Simulation summary

hexagonal Ti5Si3 / vdW-DF3-opt2 / elastic stiffness constant C33 275 GPa / elastic stiffness constant C44 93.6 GPa / elastic stiffness constant C66 85.5 GPa [measured: C33 268 GPa (hexagonal Ti5Si3, 298 K), C44 93 GPa (hexagonal Ti5Si3, 298 K), C66 89.3 GPa (single crystal, rectangular parallelepiped resonance)]
clinopyroxene CaFeSi2O6 / revPBE / elastic stiffness constant C33 141 GPa / elastic stiffness constant C44 48.5 GPa / elastic stiffness constant C66 53.0 GPa
orthorhombic LaGaO3 in Pnma / LAK / elastic stiffness constant C33 320 GPa / elastic stiffness constant C44 102 GPa / elastic stiffness constant C66 106 GPa
cubic KNbO3 in Pm-3m / B3LYP / elastic stiffness constant C33 405 GPa / elastic stiffness constant C44 103 GPa / elastic stiffness constant C66 103 GPa [measured: C44 90 GPa (cubic perovskite)]
tetragonal CdSiP2 in I-42d / LAK / elastic stiffness constant C33 109 GPa / elastic stiffness constant C44 59.5 GPa / elastic stiffness constant C66 54.8 GPa
geversite (PtSb2) / revPBE / elastic stiffness constant C33 200 GPa / elastic stiffness constant C44 42.3 GPa / elastic stiffness constant C66 42.3 GPa [measured: C44 59 GPa (pyrite, single crystal, 298 K, ultrasonic pulse-echo)]
rock-salt VN in Fm-3m / BEEF-vdW / elastic stiffness constant C33 527 GPa / elastic stiffness constant C44 120 GPa / elastic stiffness constant C66 120 GPa [measured: VN (cubic, Fm-3m): C44 138 GPa (epitaxial single-crystal film on MgO(001), 1.2 um thick, SAW velocity directional variation)]
geikielite (MgTiO3) in R-3 / RPBE / elastic stiffness constant C33 240 GPa / elastic stiffness constant C44 65.7 GPa / elastic stiffness constant C66 86.1 GPa